DFT results

According to Stillinger-Weber (force field), Hg2SeTe (P-4m2) has a cell volume per atom of 30.8 A^3/atom.
At the PET-OMat-S (machine-learned potential) level, ordered Ga0.5Al0.5N (P4/mmm, tetragonal) (-1.2% biaxial strain in the (001) plane) shows a cell volume per atom of 9.0 A^3/atom.
According to PET-OMAD-S (machine-learned potential), Sc2NiPd (Fm-3m) has a cell volume per atom of 16.4 A^3/atom.
According to PET-OMAD-S (machine-learned potential), Os2Sc (P6_3/mmc, hexagonal) has a cell volume per atom of 16.3 A^3/atom.
At the SevenNet-0 (machine-learned potential) level, nitratine (NaNO3) (R-3c, rhombohedral) shows a cell volume per atom of 13.0 A^3/atom. Measurements on NaNO3 (R-3c) find a volume of 12.28 Å³/atom (diffraction).
At the PBE+D3(BJ) level, GeC (R-3m) shows a cell volume per atom of 12.5 A^3/atom.
According to GGA-PBEsol, zincblende GaSb (F-43m, cubic) has a cell volume per atom of 28.6 A^3/atom.
At the GGA-PBE level, ScB3N4 (P-43m, cubic) shows a cell volume per atom of 7.9 A^3/atom.
At the PET-OMAD-S (machine-learned potential) level, ordered ScAl0.5In2.5 (I4/mmm, tetragonal) shows a cell volume per atom of 21.1 A^3/atom.
According to GGA-PBEsol, TaW2Nb (Pmmm) has a cell volume per atom of 16.5 A^3/atom.
According to GGA-PBE, AlB2-type ScB2 (P6/mmm, hexagonal) has a cell volume per atom of 10.0 A^3/atom. Experimentally, it has a volume of 10.08 Å³/atom (diffraction).
At the GGA-PBEsol level, w-BN (P6_3mc, hexagonal) (at 3 GPa) shows a cell volume per atom of 5.8 A^3/atom. When BN (F-43m) at ambient pressure is measured, the volume is 5.91 Å³/atom (diffraction).